First-principles data

compound	symmetry	system	measured	functional	remark	result
monoclinic Ni7O24P6Tl4	No. 8	-	volume = 12.13 Å³/atom (diffraction)	r²SCAN+U+rVV10	-	volume 12.0 Å³/atom
monoclinic MgI2·2H2O	No. 12	-	-	r²SCAN+rVV10	-	formation energy -1.18 eV/atom
monoclinic gallium orthovanadate (GaVO4)	No. 13	-	-	the RPA on the volume (on r²SCAN's orbitals)	-	volume by the RPA 9.75 Å³ per atom
LuNi4As2	P42/mnm	-	-	r²SCAN	-	magnetic moment 0.00 μB/atom
SrIn2P2	P63/mmc	-	-	r²SCAN	-	magnetic moment 0.00 μB/atom
monoclinic Fe5Si3Zr	No. 11	-	-	r²SCAN	-	bulk modulus 163 GPa
chalcopyrite As2BeSn	-	-	-	AFQMC on cohesion (with the RPA's size correction)	-	cohesive energy by AFQMC 3.483 eV per atom; share of the cohesive energy that comes from correlation 48 %
orthorhombic BaIn4Se7	No. 31	(100) surface plane	-	r²SCAN	-	ionization potential 5.06 eV
BaCaMgP2	Cmc21	(010) surface	-	r²SCAN+rVV10	-	surface energy 0.88 J/m2
monoclinic CrS4Zr2	No. 12	-	-	r²SCAN	-	volume 19.3 Å³/atom
rhombohedral chromic sulfide	-	-	Cr2S3 (phase not stated): formation enthalpy = -432.3 kJ/mol (298.15 K), cohesive energy = 4.05 eV per atom (heats of formation)	the RPA on formation and cohesion (on r²SCAN's orbitals)	-	formation energy by the RPA -0.92 eV per atom; cohesive energy by the RPA 4.01 eV per atom
rhombohedral Fe3Se8	No. 148	-	-	r²SCAN+rVV10	-	formation energy -0.23 eV/atom
tetragonal CuIn3P2Te2	No. 115	-	-	r²SCAN	-	shear modulus 27 GPa; Young's modulus 70 GPa
orthorhombic barium monoferrite (BaFe2O4)	No. 36	-	-	HSE	-	computed band gap 4.69 eV
tetragonal HfLaRh	No. 129	-	-	r²SCAN	-	shear modulus 20 GPa; Young's modulus 55 GPa
Nd2(CN2)3	R-3c	-	-	HSE	4f levels left out	computed band gap 4.87 eV